Calculated properties

1. Nb$_5$MoN$_6$ in #187, ε$_{biax}$ = -1% in the (0001) plane: LDA strain normal to the (0001) plane 0.602 %
2. ZrNb$_3$N$_4$ in #166, external pressure of 2 GPa: GGA-PBE lattice constant a 3.154 Å, lattice constant c 30.70 Å, density 8.022 g/cm³, mean distance to the nearest neighbour 2.216 Å
3. Sc$_2$GeSiO$_7$ in #8: r2SCAN+D3(BJ)-ATM volume 11.9 Å³/atom
4. CoZnO$_2$ in #156, ε$_{biax}$ = -1.2% in the (0001) plane: PET-OMat-S (machine-learned potential) volume 12.2 Å³/atom
5. LiPtInGa in #216: GGA-PBEsol density of states within about 0.2 eV of the Fermi level 0.230 states/eV per atom, mean Fermi velocity 10.87 10⁵ m/s, shear modulus (Hill average) 27.46 GPa, Young's modulus (Hill average) 75.87 GPa, elastic constant C11 123.4 GPa, elastic constant C12 98.24 GPa
6. Nb$_4$S$_3$Se$_4$Te in #156, fixed Mo$_4$S$_3$Se$_4$Te cell: LDA calculated band gap 0.00 eV
7. Ca2Zr2Se3Te3 in Amm2: GGA-PBE calculated band gap 0.00 eV
8. FeB in Pnma, -2% biaxial strain in the (010) plane: GGA-PBEsol net magnetic moment 0.53 μB/atom; vs experiment: unstrained FeB (FeB type, Pnma): saturation moment per atom = 0.56 μB (bulk magnetic measurements)
9. BiSb5Se3Te6, sheet, +1.5% uniaxial strain along a shortest lattice vector: PBE0@PBE calculated smallest direct gap 1.708 eV
10. Cd$_2$HgZn$_3$Te$_6$ in #156, P3m1 ordered phase, 40% dissimilar pairs: GGA-PBEsol energy relative to the P3m1 order with 20% unlike pairs 0.565 meV/atom
11. ordered W$_{0.5}$Mo$_{0.5}$O$_3$ in #11: HSE calculated smallest direct gap 3.144 eV
12. cobalt monophosphide (CoP) in #194: r²SCAN volume 11.7 Å³/atom; vs experiment: CoP (Pnma): volume = 11.66 Å³/atom (diffraction)
13. MoSeTe, sheet, +2.4% biaxial strain in its plane: GGA-PBEsol (remark: doubtful) electron affinity 4.44 eV
14. IrPt2 in Immm, +3% biaxial strain in the (001) plane, other dimensions held: revTPSS (remark: doubtful: the average over energy may be far from the value at the Fermi level itself, and can even change the other way) density of states within about 0.2 eV of the Fermi level 1.838 states/eV per atom
15. TiHf$_2$NbO$_8$ in #35, [001], [100] shear strain component = +1.5%: LDA largest spin moment on one atom 0.377 μB, energy relative to the unstrained cell 0.809 meV/atom, shear stress 1.511 GPa
16. Rb5CuSe3 in P-62m, +3% biaxial strain in the (11-20) plane: r²SCAN volume 41.3 Å³/atom
17. spinel LiTi$_2$O$_4$, ε$_{biax}$ = -0.75% in the (001) plane: GFN1-xTB (tight binding) volume 8.0 Å³/atom; vs experiment: unstrained LiTi2O4 (Fd-3m): volume = 10.55 Å³/atom (diffraction)
18. IrNi3Si4 in Cc, +1.6% uniaxial strain along [001]: r²SCAN density of states within about 0.4 eV of the Fermi level 0.258 states/eV per atom, energy relative to the unstrained cell 2.763 meV/atom, uniaxial stress, positive in tension 3.971 GPa
19. alpha-bismuth: PBE+D3 volume 35.5 Å³/atom; vs experiment: volume = 35.07 Å³/atom (78 K, diffraction)
20. KAuSeO$_6$ in #149: GGA-PBE elastic constant C33 48.59 GPa, elastic constant C44 13.51 GPa, Poisson's ratio (Hill average) 0.287, longitudinal speed of sound in a polycrystal 4.245 km/s, transverse speed of sound in a polycrystal 2.320 km/s, elastic Debye temperature 309.6 K
21. NbWVSi$_6$ in #107: GGA-PBE formation energy -0.41 eV/atom
22. Ag$_2$MnO$_2$F in #164: r²SCAN largest spin moment on one atom 3.870 μB
23. TiSn$_2$S$_6$, freestanding sheet, in-plane ε$_{xx}$ = ε$_{yy}$ = +2.25%: GGA-PBE hole mass (harmonic mean over directions) 0.362 m_e, energy relative to the unstrained cell 9.268 meV/atom, mean in-plane stress, positive in tension 1.709 N/m
24. C15 NaAu$_2$: GGA-PBE lattice constant a 7.940 Å, density 11.06 g/cm³, mean distance to the nearest neighbour 2.969 Å, shortest distance from Na to its first shell of neighbours 3.292 Å, longest distance from Na to its first shell of neighbours 3.438 Å; vs experiment: a = 7.818 Å (298 K)
25. Cu2CrGeO5 in P4/nmm: PBE+U largest spin moment on one atom 2.900 μB
26. indium monosulfide (InS), freestanding sheet, in-plane ε$_{xx}$ = ε$_{yy}$ = -1%: r²SCAN mean distance to the nearest neighbour 2.520 Å, height between the outermost atoms 3.144 Å, shortest distance from S to its first shell of neighbours 2.520 Å, longest distance from S to its first shell of neighbours 2.587 Å
27. cryolite-type sodium hexafluoroscandate: GGA-PBEsol calculated smallest direct gap 6.956 eV
28. Mo$_3$C$_2$ in #194: LAK density of states within about 0.2 eV of the Fermi level 0.575 states/eV per atom
29. Ti$_3$Ni$_3$SiGe$_2$ in #189: r²SCAN volume 13.4 Å³/atom
30. AlNi in #123, fixed AlCu cell: GGA-PBEsol net magnetic moment 0.00 μB/atom
31. HfNb$_5$N$_6$ in #12, uniaxially strained by -0.75% along [100]: GGA-PBE volume 11.0 Å³/atom
32. GeSb2S2Te2 in Imm2: GGA-PBE lattice constant a 5.675 Å, lattice constant b 5.948 Å, lattice constant c 13.08 Å, density 4.780 g/cm³, mean distance to the nearest neighbour 2.631 Å